Calculated properties

ScHO2 in R-3m by r²SCAN+D3(BJ) → volume 10.0 Å³/atom
WGeSi in Cm, +1.2% uniaxial strain along [100] by SevenNet-l3i5 (machine-learned potential) → volume 14.6 Å³/atom
IrSi$_4$Ti$_3$ in Pm, (001) plane strained biaxially by +0.5% by MACE-MPA-0 (machine-learned potential) → volume 14.3 Å³/atom
AlGaGe$_2$Li$_2$ in Ima2 by GGA-PBE → volume 18.3 Å³/atom
SnGe2SiO8 in Imm2, +1.5% biaxial strain in the (100) plane by MACE-MPA-0 (machine-learned potential) → volume 10.2 Å³/atom
C$_5$Nb$_4$Ta in R$\bar{3}$m by GGA-PBE → volume 11.3 Å³/atom
HfO$_8$SiTiZr in P2, (100) plane strained biaxially by +1% by GGA-PBEsol → volume 12.0 Å³/atom
Nb2CoCuSn2 in P3m1 by GGA-PBEsol → volume 16.4 Å³/atom
FeMn$_2$O$_8$V$_2$ in Cmce by PBE+U → volume 12.3 Å³/atom
O$_8$Ti$_3$Zr in C222, (010) plane strained biaxially by +1.5% by GFN1-xTB (tight binding) → volume 10.9 Å³/atom
HgTe in P3221, at 0.5 GPa by GGA-PBEsol → volume 29.5 Å³/atom; vs lab value: HgTe (F-43m) at ambient pressure: volume 33.85 Å³/atom (diffraction)
Mg$_2$O$_5$Zn$_3$ in R3m, under 4.5 GPa pressure by GGA-PBEsol → volume 11.5 Å³/atom